K2NaAgCl4 (Imma) was studied in HSE06, where its calculated band gap equals 4.61 eV.
Within HSE06, hexagonal perovskite BaLa4Ti4O15 is found to have a calculated band gap of 4.23 eV. As measured, it has a band gap of 3.85 eV (powder, diffuse reflectance onset).
Within r2SCAN, LaIr2P (Cmcm) is found to have a calculated band gap of 0.00 eV.
Within HSE06, LaScS2 (R-3m) is found to have a calculated band gap of 0.00 eV.
La4CrOS6 (Cm) was studied in HSE06, where its calculated band gap equals 1.89 eV.
Ca3Pd4Al2 (C2/m) was studied in r2SCAN, where its calculated band gap equals 0.00 eV.
Within HSE06, NaCuCl2 (Pnma) is found to have a calculated band gap of 4.28 eV.
Within r²SCAN+rVV10, K9O2Br3F (P-3m1) is found to have a calculated band gap of 0.00 eV.
Within HSE06, MnScF7 (P2_1) is found to have a calculated band gap of 4.72 eV.
CoRh2Al3 (P4/mmm) was studied in r2SCAN, where its calculated band gap equals 0.00 eV.
Ca3Ir2Al2 (Pbcm) was studied in r2SCAN, where its calculated band gap equals 0.00 eV.
Within r2SCAN, AgIn3Sn2S8 (R3m) is found to have a calculated band gap of 0.00 eV.
Within HSE06, titanium tin carbide MAX phase is found to have a calculated band gap of 0.00 eV.
Within HSE06, K2TcBr4Cl2 (C2/m) is found to have a calculated band gap of 2.77 eV.
Within HSE06, RbBe2InF8 (C2/m) is found to have a calculated band gap of 7.46 eV.
Within r2SCAN, TiNiRh2 (P4/mmm) is found to have a calculated band gap of 0.00 eV.
Within HSE06, K2AuSb (Cmcm) is found to have a calculated band gap of 1.47 eV.
Ba2FePtO6 (Fm-3m) was studied in HSE06, where its calculated band gap equals 0.00 eV.
CrTiO4 (P2_1/c) was studied in HSE06, where its calculated band gap equals 1.09 eV.
Within HSE06, FeGa2GeO6 (C2/c) is found to have a calculated band gap of 1.37 eV.
Within r2SCAN, Cr5B2As (I4/mcm) is found to have a calculated band gap of 0.00 eV.
Within HSE06, CuRh2Te4 (Fd-3m) is found to have a calculated band gap of 0.00 eV.
Rb3Pu2O7 (I4/mmm) was studied in HSE06, where its calculated band gap equals 0.00 eV.
Pr7Pt3 (P63mc) was studied in r2SCAN (remark: 4f levels left out), where its calculated band gap equals 0.00 eV.